DFT results

BaLaAuTe3 (Pnma, no. 62) by r2SCAN+rVV10 => volume 34 Å³ per atom
C2H12FFeN6O8S2 (C2/c, no. 15) by r2SCAN+rVV10 => volume 9 Å³ per atom [experiment: volume = 9.69 Å³/atom (293 K, diffraction)]
Sr2BiAlO6 (P21/c) by r2SCAN => volume 13 Å³ per atom
Fe3ZnGe (R-3m, no. 166) by r2SCAN => volume 14 Å³ per atom
ScAsO4·H2O (P-1) by r2SCAN => volume 11 Å³ per atom
PrGa (Cmcm, no. 63) by r2SCAN => volume 27 Å³ per atom [experiment: volume = 26.45 Å³/atom (diffraction)]
Mo11Cr5 (Pm, no. 6) by r2SCAN => volume 15 Å³ per atom
LaAg3F6 (P21/c, no. 14) by r2SCAN => volume 15 Å³ per atom
CaEu2B10O19 (C2, no. 5) by r2SCAN => volume 10 Å³ per atom
Y4Ni2Ru (C2/m) by r2SCAN => volume 22 Å³ per atom
CePm2PN5 (I4/mcm) by r2SCAN => volume 13 Å³ per atom
AgScPuS4 (Imma, no. 74) by r2SCAN => volume 24 Å³ per atom
Ho2Ni2In (Cmmm, no. 65) by r2SCAN => volume 20 Å³ per atom
Sr3LaPt2 (C2/m, no. 12) by r2SCAN => volume 36 Å³ per atom
Y3AlTe (C2/m) by r2SCAN+rVV10 => volume 29 Å³ per atom
Rb3CaF6 (P-1, no. 2) by r2SCAN => volume 20 Å³ per atom
LaRh2Zn3 (P6/mmm, no. 191) by r2SCAN => volume 17 Å³ per atom
IrH2Br6 (C2/c) by r2SCAN+rVV10 => volume 25 Å³ per atom
Ir3S4 (C2/m) by r2SCAN => volume 16 Å³ per atom
GaCrV2O6 (R3) by r2SCAN+U => volume 10 Å³ per atom
K4Nb8SiO18(PO4)4 (P-4m2, no. 115) by r2SCAN => volume 14 Å³ per atom [experiment: volume = 14.14 Å³/atom (diffraction)]
RbCe2Se3 (P63/mmc, no. 194) by r2SCAN+rVV10 => volume 31 Å³ per atom
La4Sn5Si2 (P2/m) by r2SCAN => volume 28 Å³ per atom
V3Fe3C (Fd-3m) by r2SCAN => volume 11 Å³ per atom